{"formula": "Zr₂N₂Te", "sg": "#71", "case": "+3% biaxial strain in the (001) plane", "xc": "PBEsol", "remark": "doubtful: the gap is so narrow that the bands may be crossed or inverted", "computed smallest direct gap [eV]": 0.271}
{"formula": "cubic BaSnO3", "sg": "Pm-3m", "xc": "HSE06", "computed smallest direct gap [eV]": 2.944, "lab value": "smallest direct gap = 3.57 eV (cubic perovskite, single crystal, 300 K, STEM-EELS)"}
{"formula": "CsK₂Au₃C₆", "sg": "#12", "xc": "GW (G0W0@r2SCAN)", "computed smallest direct gap [eV]": 3.889}
{"formula": "Pb3ZrTi2O9", "sg": "Cm", "xc": "r2SCAN", "computed smallest direct gap [eV]": 2.982}
{"formula": "SrCaNI", "sg": "#164", "xc": "PBEsol", "computed smallest direct gap [eV]": 2.003}
{"formula": "AgCuHgZrS₄", "sg": "#82", "xc": "HSE06", "computed smallest direct gap [eV]": 1.725}
{"formula": "C₁₀H₉BrClNO₂", "sg": "#4", "xc": "HSE06+D3", "computed smallest direct gap [eV]": 5.028}
{"formula": "Hf₂SnSiO₈", "sg": "#44", "xc": "GW (G0W0@PBE)", "computed smallest direct gap [eV]": 4.264}
{"formula": "tetracyanoethylene", "sg": "#14", "case": "+1.6% biaxial strain in the (010) plane", "xc": "HSE06+D3(BJ)", "computed smallest direct gap [eV]": 3.064}
{"formula": "carbon dioxide", "sg": "#60", "xc": "DD-PBE0", "computed smallest direct gap [eV]": 12.05}
{"formula": "Ag3VO4", "sg": "I-42m", "xc": "PBEsol", "computed smallest direct gap [eV]": 0.581}
{"formula": "Ge2ZnO2Cl2", "sg": "C2/m", "xc": "TASK", "computed smallest direct gap [eV]": 3.596}